{"compound": "K2TeBr4I2", "space_group": "C2/m", "method": "HSE06 hybrid DFT", "volume [Å³/atom]": 39.5}
{"compound": "Ag3Zn3Al", "space_group": "#176", "method": "r2SCAN meta-GGA", "volume [Å³/atom]": 15.5}
{"compound": "CaMgAg2Au3", "space_group": "#5", "method": "PET-OMAD-S (machine-learned potential)", "volume [Å³/atom]": 18.9}
{"compound": "YO2", "space_group": "C2/m", "measured": "YO2 (P21/c): volume = 17.16 Å³/atom (diffraction)", "method": "DFT (PBEsol)", "volume [Å³/atom]": 12.6}
{"compound": "Cs2Li3I5", "space_group": "#12", "method": "HSE06 hybrid DFT", "volume [Å³/atom]": 39.8}
{"compound": "IrCo2", "space_group": "P-6m2", "method": "r2SCAN meta-GGA", "remark": "not the ground state; doubtful", "volume [Å³/atom]": 12.3}
{"compound": "Ti4GaSn", "space_group": "P-6m2", "method": "DFT (PBEsol)", "volume [Å³/atom]": 16.7}
{"compound": "Pd3In2As", "space_group": "#36", "method": "DFT (PBEsol)", "volume [Å³/atom]": 18.4}
{"compound": "B1 cadmium(II) sulfide", "measured": "CdS (F-43m): volume = 24.81 Å³/atom (diffraction)", "method": "WC", "volume [Å³/atom]": 19.8}
{"compound": "Sc2Mo2C3", "space_group": "#12", "method": "r2SCAN meta-GGA", "volume [Å³/atom]": 13.1}
{"compound": "La2Cu4AsP2", "space_group": "#20", "method": "DFT (PBEsol)", "volume [Å³/atom]": 17.6}
{"compound": "SnGeO4", "space_group": "I41md", "method": "SevenNet-l3i5+D3(BJ) (machine-learned potential)", "volume [Å³/atom]": 11.0}
{"compound": "As4O2SeS3", "space_group": "#8", "method": "r2SCAN+D3(BJ)", "volume [Å³/atom]": 19.5}
{"compound": "MoCu2Ru2Ni3", "space_group": "#25", "method": "PET-OMat-S (machine-learned potential)", "volume [Å³/atom]": 12.5}
{"compound": "Cu2VSe3S", "space_group": "Cm", "method": "rev-vdW-DF2", "volume [Å³/atom]": 22.3}
{"compound": "wolframite indium orthotantalate", "measured": "volume = 11.98 Å³/atom (diffraction)", "method": "MACE-MPA-0 (machine-learned potential)", "volume [Å³/atom]": 12.5}
{"compound": "Ti4InSbN2", "space_group": "#187", "method": "MACE-MPA-0 (machine-learned potential)", "volume [Å³/atom]": 14.5}
{"compound": "Ti2V2Mn", "space_group": "#139", "method": "DFT (PBEsol)", "volume [Å³/atom]": 13.6}
{"compound": "YAl2In3Te6", "space_group": "C2/m", "method": "mBEEF", "volume [Å³/atom]": 30.8}
{"compound": "FrK2Au3Bi2", "space_group": "#166", "method": "DFT (PBEsol)", "volume [Å³/atom]": 32.1}
{"compound": "SrCaCo4N4", "space_group": "#97", "method": "r2SCAN+rVV10", "volume [Å³/atom]": 14.2}
{"compound": "Li2AgAsSeS3", "space_group": "#8", "method": "PET-MAD-S 1.6 (machine-learned potential)", "volume [Å³/atom]": 21.6}
{"compound": "Li2WPd9", "space_group": "#123", "method": "HISS", "volume [Å³/atom]": 14.7}
{"compound": "Au3In2Bi2", "space_group": "#12", "method": "r2SCAN meta-GGA", "volume [Å³/atom]": 25.3}